With PBE0, we obtain for cubic cesium perrhenate (space group P213, no. 198) a magnetization M of 0.00 Bohr magnetons per atom.
With r2SCAN+U, we obtain for Y2Mn2O7 (space group Fd-3m) an atomic volume of 11.1 Å^3/atom. Measurements on it find a volume of 11.03 Å³/atom (diffraction).